How well do first-principles methods describe C16H2Br2F10N4 (P-1)?

Volume: measured: 12.45 Å³/atom (100 K, diffraction) | calculated: r2SCAN+D4 12.24 Å³/atom; r2SCAN+rVV10 11.86 Å³/atom; HSE06+D3 12.74 Å³/atom; r2SCAN+D3(BJ) 12.21 Å³/atom; PET-OMat-S+D3(BJ) (machine-learned potential) 12.84 Å³/atom; rVV10 12.1 Å³/atom; vdW-DF2 12.56 Å³/atom